Computed values

Formula; Space group; Functional; Result; lab value
Sr2NbZrO6; P4/mmm; r²SCAN; average DOS within approximately ±0.2 eV of the Fermi level 0.250 states/eV per atom; -
rhombohedral NiPt; R-3m; LDA; "average DOS within approximately ±0.2 eV of the Fermi level 1.605 states/eV per atom; average v_F 3.209 10⁵ m/s; spin polarization near E_F -52.59 %; largest atomic spin magnetic moment 0.676 μB"; Ni0.5Pt0.5 (alloy, Fm-3m): ordered moment 0.28 μB (for Ni, magnetic diffuse neutron scattering)